Simulation summary

Crystal; Symmetry; Case; Method; Remark; Result; experiment
CaPt2B2C; I4/mmm; lattice fixed to that of SrPt2B2C; DFT-HSE06; -; calculated band gap E_g 0.00 eV; -
InGeBi; Cm; -; SevenNet-0 (machine-learned potential); doubtful: it relaxed to a cell whose proportions differ from the given one's by over 8%; mean atomic volume 27.3 Å³ per atom; -
TiSi2C3; P3m1; -; PET-OMAD-S (machine-learned potential); -; compression modulus 190 GPa; -
AlAu3; Pm-3m; -; vdW-DF-cx; -; "average DOS within approximately ±0.2 eV of the Fermi level 0.323 states/eV per atom; mean magnitude of the group velocity on the Fermi surface 10.89 10⁵ m/s"; -
Ag2CuTaTe4; P-42m; at p = 6 GPa; DFT (LDA); -; mean atomic volume 24.0 Å³ per atom; -
Ba3PCl3; Pm-3m; -; DFT-PBEsol; doubtful; static dielectric constant ε_0 14.6; -
Ti5ZnAl4; P4/mmm; -; rev-vdW-DF2; -; mean atomic volume 15.9 Å³ per atom; -
TiRhGa; P6_3/mmc; -; r2SCAN+D3(BJ); -; average DOS within approximately ±0.2 eV of the Fermi level 0.551 states/eV per atom; -
In2Ga3P4Sb; R3m; -; DFT-HSE06; -; enthalpy of formation -0.34 eV/atom; -
WNi3; Pm-3n; -; DFT-PBEsol; -; "average DOS within approximately ±0.2 eV of the Fermi level 0.251 states/eV per atom; G_VRH 57.41 GPa; VRH Young's modulus 160.9 GPa; elastic constant C11 503.6 GPa; elastic constant C12 154.4 GPa; elastic constant C44 20.99 GPa"; -
LiClF2; P6_3/mmc; -; DFT-HSE06; -; calculated band gap E_g 3.65 eV; -
Zr3PtAl3Si2; P-62m; -; DFT-PBEsol; without LO-TO splitting; highest optical phonon frequency at Γ 364 cm-1; -
Mg2YSbO6; R-3; on the lattice of Mg2BiSbO6; r2SCAN+D3(BJ); -; calculated band gap E_g 4.32 eV; -
Mg3ScS4; Cmmm; -; DFT-r2SCAN; -; average DOS within approximately ±0.2 eV of the Fermi level 0.329 states/eV per atom; -
Ni2SnPbO6; R3; -; MACE-MPA-0 (machine-learned potential); -; compression modulus 165 GPa; -
AuRhCuZn; F-43m; -; PET-OMat-S (machine-learned potential); without LO-TO splitting; highest optical phonon frequency at Γ 193 cm-1; -
AgCuSn4; P4/mmm; -; DFT-PBEsol; without LO-TO splitting; highest optical phonon frequency at Γ 149 cm-1; -
delafossite CuAlO2; R-3m; +1% (10-10) biaxial strain; DFT-r2SCAN; -; (10-10) out-of-plane strain -0.525 %; -
MgZn4SeTe4; R3m; at p = 2 GPa; DFT-HSE06; -; calculated band gap E_g 1.79 eV; -
Ca2Pt3Sb; R-3m; -; TM; -; average DOS within approximately ±0.2 eV of the Fermi level 0.428 states/eV per atom; -
TiNbV4; F-43m; lattice fixed to that of TiNbCr4; DFT-r2SCAN; -; average DOS within approximately ±0.2 eV of the Fermi level 1.598 states/eV per atom; -
KTaN2; I-42d; -; DFT-HSE06; -; calculated band gap E_g 3.69 eV; KTaN2 (Pbca): band gap = 2.5 eV (powder, diffuse reflectance)
RuNi2Si3; P4/mmm; -; DFT-r2SCAN; -; mean atomic volume 11.4 Å³ per atom; -
Cs2CdZnF6; Fm-3m; -; DFT-r2SCAN; -; mean atomic volume 16.3 Å³ per atom; -